tetragonal YHF₂ (space group P4/mmm)
functional: PBE
static permittivity: 7.0

hexagonal HfN (space group P6₃/mmc), input structure in space group P63/mmc
functional: PBE
volume: 11.6 Å³ per atom
experiment: HfN (Fm-3m): volume 11.53 Å³/atom (diffraction)

orthorhombic TaWHf₂O₈ (space group Cmmm)
functional: PET-OMat-S (machine-learned potential)
remark: without LO-TO splitting
top optical phonon: 791 cm⁻¹

rhombohedral AlFe₂BiO₆ (space group R3), under +1.2% shear between [11̄00] and [0001]
functional: PBEsol+U
largest spin moment on one atom: 4.277 μB

WMoC (space group Pnc2)
functional: SCAN
density of states within about 0.4 eV of the Fermi level: 0.499 states/eV per atom

trigonal GeBi₄Te₇ (space group P3̄m1), uniaxial [0001] strain of -1.5%
functional: GFN1-xTB (tight binding)
volume: 28.8 Å³ per atom

orthorhombic ordered In₀.₂₅Ga₀.₇₅Sb (space group Amm2), at 2 GPa
functional: PET-OMat-S (machine-learned potential)
volume: 30.3 Å³ per atom

triclinic Al₂InSb₃ (space group P1), +4.5% uniaxial deformation along [001], cell otherwise fixed
functional: PET-OMAD-S (machine-learned potential)
energy relative to the unstrained cell: 15.57 meV/atom
uniaxial stress, positive in tension: 3.493 GPa

rhombohedral TaLi₂SbO₆ (space group R3̄)
functional: r2SCAN
remark: doubtful: it includes the strain energy of another functional's geometry
energy of formation: -2.42 eV per atom

cubic MnS₂ (space group Fd3̄m)
functional: r2SCAN
remark: doubtful: the average over energy may be far from the value at the Fermi level itself, and can even change the other way
density of states within about 0.4 eV of the Fermi level: 0.168 states/eV per atom

trigonal Al₂GaPAs₂ (space group P3m1)
functional: PBE
volume: 22.7 Å³ per atom

AuAgSe (space group Pmmm), at 15 GPa
functional: LDA (VWN)
density of states within about 0.2 eV of the Fermi level: 0.270 states/eV per atom

CsCl-type MgPd
functional: EAM (force field)
volume: 18.0 Å³ per atom
experiment: volume 15.78 Å³/atom (diffraction)

orthorhombic Al₂GaBSb₄ (space group Pmm2)
functional: MACE-MPA-0 (machine-learned potential)
volume: 26.8 Å³ per atom

monoclinic SnHfW₂Se₈ (space group C2/m)
functional: PBEsol
density: 7.677 g/cm³
mean distance to the nearest neighbour: 2.562 Å
lattice constant a: 12.26 Å
lattice constant b: 6.838 Å
lattice constant c: 7.888 Å
β of the conventional cell: 121.9 °

tetragonal ordered GaP₀.₅Sb₀.₅ (space group P4̄m2), (001) plane strained biaxially by +0.5%
functional: PBEsol
remark: without LO-TO splitting
top optical phonon: 320 cm⁻¹